Calculated properties

Compound  Space group  Theory  Result  experiment
sodium iridium cadmium germanide Na2Ir4CdGe3  P4mm, tetragonal  DFT-r2SCAN  magnetic moment per atom 0.0 μB/atom  -
Hf2Zr2Zn3 intermetallic  I4/mmm, tetragonal  DFT-r2SCAN  theoretical density 9.26 g/cc; ΔE vs. competing phases 2 meV per atom; E_coh per atom 4.34 eV atom⁻¹; electronic DOS g(EF) 0.44 per eV per atom  -
La2O5Te  P-1, triclinic  DFT-PBE  theoretical density 6.14 g/cc; ΔE vs. competing phases 24 meV per atom; E_coh per atom 5.89 eV atom⁻¹  -
titanium molybdenum phosphide TiMoP2  P-6m2, hexagonal  r2SCAN+rVV10  ΔHf -1.0 eV atom⁻¹  -
lanthanum tungsten ruthenium germanide LaWRu4Ge3  I4mm, tetragonal  DFT-r2SCAN  shear modulus 88.9 GPa  -
POCl3  Pnma  r2SCAN+D4  lattice energy 55.0 kJ mol⁻¹  -
europium nickel ruthenium boride EuNi2Ru2B4  P42, tetragonal  DFT-PBE  theoretical density 8.19 g/cc; ΔE vs. competing phases 0 meV per atom; E_coh per atom 5.96 eV atom⁻¹; electronic DOS g(EF) 0.62 per eV per atom  -
CdBiO2Br  Amm2, orthorhombic  r2SCAN+rVV10  magnetic moment per atom 0.0 μB/atom  -
double perovskite ReBa2LiO6  -  r2SCANh  calculated direct gap Eg^dir 3.16 eV; calculated band gap including spin-orbit coupling 3.08 eV; theoretical density 7.03 g/cc; ΔE vs. competing phases -89 meV per atom  -
LaPtIn intermetallic  P-62m, hexagonal  DFT-r2SCAN  bulk modulus B0 94 GPa  -
Ga5Al(BO3)6  P-3  DFT-r2SCAN  theoretical density 4.77 g/cc; ΔE vs. competing phases 1 meV per atom; E_coh per atom 5.98 eV atom⁻¹  -
CoLi2OSe  Pmma, orthorhombic  DFT-r2SCAN  theoretical density 4.55 g/cc; ΔE vs. competing phases 65 meV per atom; E_coh per atom 3.96 eV atom⁻¹  -
LaRh4Sn12  Im-3  DFT (LDA)  magnetic moment per atom 0.0 μB/atom  -
TlCdN3O6  Cm, monoclinic  DFT-r2SCAN  atomic volume 15 Å³ per atom  TlCdN3O6 (R3): volume = 14.07 Å³/atom (diffraction)
HgF2 (mercuric fluoride)  Fm-3m, cubic  DFT-r2SCAN  ΔHf -1.6 eV atom⁻¹  formation enthalpy = -405 kJ/mol, or -1.4 eV/atom (298 K)
cubic perovskite EuLiH3  -  DFT-r2SCAN  theoretical density 5.22 g/cc; ΔE vs. competing phases -8 meV per atom; E_coh per atom 2.76 eV atom⁻¹  -